Simulation summary

DFT (LDA) gives ordered MnSe0.5Te0.5 (P-6m2) (remark: without LO-TO splitting) an ω_max(Γ) of 186 cm^-1. In experiments on MnO (rhombohedrally distorted rock salt, type-II antiferromagnetic, Fm-3m), the highest zone-centre phonon is 293.6 cm⁻¹ (single crystal, 4.3 K, inelastic neutron scattering). PET-OMat-S (machine-learned potential) predicts that MnO (P4_2/mmc) (remark: not the ground state; without LO-TO splitting) has an ω_max(Γ) of 550 cm^-1. GFN1-xTB (tight binding) gives Ga2AlAs3 (Imm2) (+0.8% biaxial strain parallel to (001)) (remark: without LO-TO splitting) an ω_max(Γ) of 319 cm^-1. MACE-MPA-0 (machine-learned potential) predicts that YIr2 (Fd-3m) (on the lattice of YAl2) (remark: without LO-TO splitting) has an ω_max(Γ) of 157 cm^-1.